## In3GaSbP3 (space group R3m, No. 160)
GGA-PBE results
volume: 27.3 Å³/atom

## wurtzite BAs (space group P6_3mc, No. 186)
MACE-MPA-0+D3(BJ) (machine-learned potential) results
volume: 13.8 Å³/atom
measured: BAs (F-43m): volume = 13.63 Å³/atom (diffraction)

## NbBi (space group I4_1md, No. 109), (001) plane strained biaxially by -0.8%
PW91 results
volume: 23.1 Å³/atom

## WMoS4 (space group P-6m2), at 1 GPa
DFT-LDA results
volume: 16.8 Å³/atom